According to PET-OMat-S (machine-learned potential), CuPdSrAsSb in P4/nmm has a volume of 21.4 Å³ per atom.
According to PBEsol, Ta4Sc2LuYO16 in C2 has a theoretical band gap of 3.74 eV.
According to SOGGA11, P_Se in Al2CdS3Se in P1 (substituted fraction x = 1/5) has a net spin moment of the cell of 1 μB and a largest spin moment on one atom of 0.345 μB.
According to HLE17, Ni5AlAs in P4/mmm has a theoretical band gap of 0.00 eV.
According to HSE06, a thin (0001)-oriented layer of AlCuMg2 (roughly 13 angstroms thick, using the ordered phase's crystallographic axes) (remark: doubtful) has a work function of 2.80 eV.
At the PBEsol level, Hf substituting for V in Ta5VSn2 in P-4m2 (1 in 4) shows a substitution energy of -0.20 eV.
At the r2SCAN level, the (001) face of perovskite calcium titanate in Pnma (d_slab = 5.3 Å) shows a mean distance to the nearest neighbour of 1.939 Å, a distance between the film's outermost nuclei of 4.512 Å and a shortest distance between two atoms of 1.773 Å.
At the Stillinger-Weber (force field) level, Zn4SSe2Te in Amm2 shows a volume of 23.6 Å³ per atom.
According to PET-MAD-S 1.6 (machine-learned potential), palladium trifluoride in P321 has a formation energy of -1.40 eV per atom. As measured, PdF3 (R-3) has a formation enthalpy of -1.25 eV/atom.
At the PBEsol level, PdCr2V in Ama2 shows a mean distance from V to its 14 nearest neighbours of 2.709 Å.
According to LDA, In_Zn (next to 3 Se and 1 Te) in Zn3Se2Te in C222 (substituted fraction x = 1/12) (remark: doubtful: it includes the strain energy of another functional's geometry) has a substitution energy of 1.25 eV.
According to r2SCAN, the (110) face of CoMn3 in Fm-3m (d_slab = 7.9 Å) has a magnetic moment of 3.33 μB per atom.